formula, space group, system, lab value, theory, remark, result
L12 Ni3Fe, -, -, a = 3.545 Å (AuCu3 I type (L1_2)), DFT-r2SCAN, -, unit cell dimension a 3.514 Å; mass density 8.876 g/cm³; average nearest-neighbor distance ⟨d_NN⟩ 2.485 Å; shortest Ni–neighbor distance in the first coordination shell 2.485 Å; largest Ni–ligand distance in the first coordination shell 2.485 Å
rhombohedral cesium copper bismuth chloride (CsCu2BiCl6), "R-3, rhombohedral", [0001] axis strained uniaxially by -3%, -, DFT-r2SCAN, -, unit cell dimension a 6.960 Å; cell length c 23.66 Å; mass density 3.421 g/cm³; average nearest-neighbor distance ⟨d_NN⟩ 2.396 Å; shortest Cu–neighbor distance in the first coordination shell 2.220 Å; largest Cu–ligand distance in the first coordination shell 2.220 Å
trigonal Ti3SSe5, "P3m1, trigonal", external pressure of 2 GPa, -, r2SCAN+D3(BJ), -, unit cell dimension a 3.480 Å; cell length c 17.40 Å; mass density 5.189 g/cm³; average nearest-neighbor distance ⟨d_NN⟩ 2.503 Å; ⟨d⟩ from the Ti site to its 6 NNs 2.511 Å
rock-salt SrO, Fm-3m, at 16 GPa, "SrO (Fm-3m) at ambient pressure: a = 5.161 Å (298 K, diffraction); SrO (rock-salt, Fm-3m) at ambient pressure: density = 5.1 g/cm³", DFT-PBEsol, -, unit cell dimension a 4.921 Å; mass density 5.777 g/cm³; average nearest-neighbor distance ⟨d_NN⟩ 2.460 Å; shortest Sr–neighbor distance in the first coordination shell 2.460 Å; largest Sr–ligand distance in the first coordination shell 2.460 Å; relative volume variation -11.96 %
monoclinic barium strontium tungsten oxide (Ba2SrWO6), "C2/m, monoclinic", -, -, DFT-r2SCAN, -, unit cell dimension a 10.44 Å; unit-cell parameter b 6.035 Å; cell length c 6.138 Å; mass density 6.731 g/cm³; average nearest-neighbor distance ⟨d_NN⟩ 2.131 Å; cell angle beta (conventional cell) 125.0 °
trigonal elemental selenium, -, -0.8% biaxial strain parallel to (11-20), "unstrained Se (metallic, hexagonal A8, P3121): a = 4.364, c = 4.959 Å (298 K)", r2SCAN+D3(BJ), doubtful: two programs disagree under rev-vdW-DF2, unit cell dimension a 4.302 Å
rhombohedral AgCNS, "R3m, rhombohedral", -, AgCNS (C2/c): density = 3.746 g/cm³, DFT-r2SCAN, -, unit cell dimension a 4.249 Å; cell length c 17.42 Å; mass density 3.034 g/cm³; average nearest-neighbor distance ⟨d_NN⟩ 1.544 Å; shortest S–neighbor distance in the first coordination shell 1.655 Å; largest S–ligand distance in the first coordination shell 1.655 Å
trigonal SnGeSi, "P3m1, trigonal", +1% biaxial strain parallel to (0001), -, DFT-r2SCAN, -, unit cell dimension a 4.215 Å; cell length c 10.19 Å; mass density 4.649 g/cm³; average nearest-neighbor distance ⟨d_NN⟩ 2.506 Å; shortest Si–neighbor distance in the first coordination shell 2.348 Å; largest Si–ligand distance in the first coordination shell 2.590 Å
trigonal CsK2ScP2O8, "P-3m1, trigonal", -, "a = 5.484, c = 7.916 Å (293 K, diffraction)", DFT-r2SCAN, -, unit cell dimension a 5.507 Å; cell length c 7.863 Å; mass density 3.586 g/cm³; average nearest-neighbor distance ⟨d_NN⟩ 1.864 Å; shortest Sc–neighbor distance in the first coordination shell 2.097 Å; largest Sc–ligand distance in the first coordination shell 2.097 Å
monoclinic lead cadmium tin sulfide (Pb2CdSn3S6), "C2/m, monoclinic", -, -, DFT-PBEsol, -, unit cell dimension a 17.73 Å; unit-cell parameter b 4.089 Å; cell length c 8.169 Å; mass density 6.206 g/cm³; average nearest-neighbor distance ⟨d_NN⟩ 2.734 Å; cell angle beta (conventional cell) 103.7 °
trigonal strontium calcium oxide (SrCa2O3), "P-3m1, trigonal", external pressure of 2 GPa, -, DFT-r2SCAN, -, unit cell dimension a 3.463 Å; cell length c 8.507 Å; mass density 4.056 g/cm³; average nearest-neighbor distance ⟨d_NN⟩ 2.435 Å; shortest O–neighbor distance in the first coordination shell 2.418 Å; largest O–ligand distance in the first coordination shell 2.519 Å
rhombohedral Li5H4F, "R-3m, rhombohedral", -, -, DFT-HSE06, -, unit cell dimension a 2.825 Å; cell length c 34.70 Å; mass density 1.199 g/cm³; average nearest-neighbor distance ⟨d_NN⟩ 1.995 Å
Ta3Rh5, Cmmm, -, -, DFT-r2SCAN, -, unit cell dimension a 7.562 Å; unit-cell parameter b 8.120 Å; cell length c 3.960 Å; mass density 14.44 g/cm³; average nearest-neighbor distance ⟨d_NN⟩ 2.671 Å; shortest Rh–neighbor distance in the first coordination shell 2.638 Å
tetragonal barium magnesium oxide (BaMgO2), "P4/nmm, tetragonal", external pressure of 8 GPa, -, DFT-HSE06, -, unit cell dimension a 3.849 Å; cell length c 7.562 Å; mass density 5.739 g/cm³; average nearest-neighbor distance ⟨d_NN⟩ 2.133 Å; shortest Mg–neighbor distance in the first coordination shell 1.984 Å; largest Mg–ligand distance in the first coordination shell 2.018 Å
trigonal ScSnIO6, "P312, trigonal", -1.2% biaxial strain parallel to (0001), -, DFT-r2SCAN, -, unit cell dimension a 5.296 Å; cell length c 5.208 Å; mass density 5.075 g/cm³; average nearest-neighbor distance ⟨d_NN⟩ 1.979 Å; shortest O–neighbor distance in the first coordination shell 1.888 Å; largest O–ligand distance in the first coordination shell 2.097 Å
orthorhombic intermetallic LaTi2Co2, "Fmmm, orthorhombic", -, -, DFT-r2SCAN, -, unit cell dimension a 5.926 Å; unit-cell parameter b 5.933 Å; cell length c 10.02 Å; mass density 6.649 g/cm³; average nearest-neighbor distance ⟨d_NN⟩ 2.595 Å; average distance d_avg from Co to the 5 nearest atoms 2.455 Å